Simulation summary

## Al4SiO8 (C2/m)
DFT (PBEsol) results
ΔHf: -2.99 eV/atom

## hexagonal La7Pd3 (P63mc), dilute P dopant
r2SCAN meta-GGA results
E_sol(P_Pd): -3.28 eV
enthalpy of solution of P substituting for Pd at the solubility limit: 0.40 eV
volume change per P atom substituting for Pd: 0.6 Å³
P–vacancy binding energy for P on the Pd site: 0.13 eV

## Lu(SeO3)F (P21/m)
r2SCAN meta-GGA results
ΔHf: -2.54 eV/atom

## rhombohedral NdCuO2 (R-3m)
r2SCAN meta-GGA results
remark: 4f moments left out
total magnetic moment per atom: 0.00 μB per atom

## triclinic Sc7InCr8Te8O48 (P-1)
r2SCAN+U results
density ρ: 5.41 g/cm^3
signed distance to the hull of all other phases (positive above): 20 meV per atom

## tetragonal CdZnSn2Sb4 (I-4)
r2SCAN+rVV10 results
total magnetic moment per atom: 0.00 μB per atom

## monoclinic Ag2Ga2Te3S (C2), (101) facet
r2SCAN+rVV10 results
E_surf: 0.43 J/m^2

## orthorhombic La3LuSe6 (Pnnm)
r2SCAN meta-GGA results
ΔHf: -2.30 eV/atom

## Ba2In2O5 (Ima2), neutral O vacancy, O-rich
r2SCAN meta-GGA results
E_f: 3.16 eV

## orthorhombic LaRhO3 (Cmcm)
r2SCAN meta-GGA results
atomic volume: 12.3 Å^3/atom
observed: LaRhO3 (Pnma): volume = 12.43 Å³/atom (294 K, diffraction)

## cubic Ce3GaC (Pm-3m), (110) facet
r2SCAN meta-GGA results
remark: perhaps lowered by a distortion
E_surf: 0.94 J/m^2

## diopside (CaMgSi2O6) (C2/c)
HSEsol results
calculated band-gap energy: 7.02 eV